Calculated properties

| Compound | Symmetry | experimental value | Method | Volume [Å³ per atom] |
|---|---|---|---|---|
| PtSn2 | P2_1/c, monoclinic | PtSn2 (Fm-3m): volume = 22.19 Å³/atom (diffraction) | r2SCAN | 23 |
| Sr4NiRuO8 | Cmmm, orthorhombic | - | r²SCAN+U | 13 |
| Y3OsO7 | C2221 | - | r2SCAN | 13 |
| MgPdInSn | P3m1, trigonal | - | r2SCAN | 23 |
| Gd6PoO12 | R-3, rhombohedral | - | r2SCAN | 15 |
| VO2F | Cc, monoclinic | - | r2SCAN | 12 |
| Cs2RbNiCl6 | Fm-3m, cubic | - | r²SCAN+U+rVV10 | 30 |
| Fr2RbTaPo4 | I-42m, tetragonal | - | r²SCAN+rVV10 | 49 |
| PuH2Cl8 | P-1 | - | r²SCAN+rVV10 | 25 |
| KCu(CO3)2 | R-3, rhombohedral | - | r2SCAN | 12 |
| Sr3InTi2O9 | P-3m1, trigonal | - | r2SCAN | 13 |
| MgPdIr2O6 | Cmmm, orthorhombic | - | r2SCAN | 11 |
| CsPuSnI6 | P312 | - | r²SCAN+rVV10 | 50 |
| Na3TlPa2Se6 | C2/m, monoclinic | - | r²SCAN+rVV10 | 27 |
| Rb3Ca2SnCl9 | P-3m1, trigonal | - | r²SCAN+rVV10 | 31 |
| CaZn2Ga3 | P6/mmm, hexagonal | - | r2SCAN | 19 |
| KCuHfF7 | Cmcm, orthorhombic | volume = 13.37 Å³/atom (diffraction) | r2SCAN | 13 |
| YRu | Pm-3m | - | r2SCAN | 20 |
| SrLaIn4 | Imm2, orthorhombic | - | r2SCAN | 29 |
| Rb4Pu3HfSe8 | R-3m, rhombohedral | - | r²SCAN+rVV10 | 31 |
| Li2CePrO2Te2 | P4mm, tetragonal | - | r2SCAN | 21 |
| Cs4Y3NpTe8 | R-3m, rhombohedral | - | r²SCAN+rVV10 | 39 |
| C4H14N2O10S2V | P-1, triclinic | - | r²SCAN+U+rVV10 | 9 |
| Ti3Fe2Ga | P4/mmm, tetragonal | - | r2SCAN | 14 |
| K6InSn2 | R-3m, rhombohedral | - | r2SCAN | 43 |
| Cs8Ta6O19 | I4/m, tetragonal | volume = 20.67 Å³/atom (diffraction) | r2SCAN | 21 |
| Ni10SnP3 | P-3m1 | volume = 11.68 Å³/atom (diffraction) | r2SCAN | 11 |
| Na3YPu2Se6 | C2/m, monoclinic | - | r²SCAN+rVV10 | 26 |
| Ni4CuN | C2/c | - | r2SCAN | 10 |
| Rb2NbSe2S | C2/m, monoclinic | - | r²SCAN+rVV10 | 34 |
| CrCoRh | Cmcm, orthorhombic | - | r2SCAN | 13 |
| MgZnSi2O6 | C2/c, monoclinic | - | r2SCAN | 11 |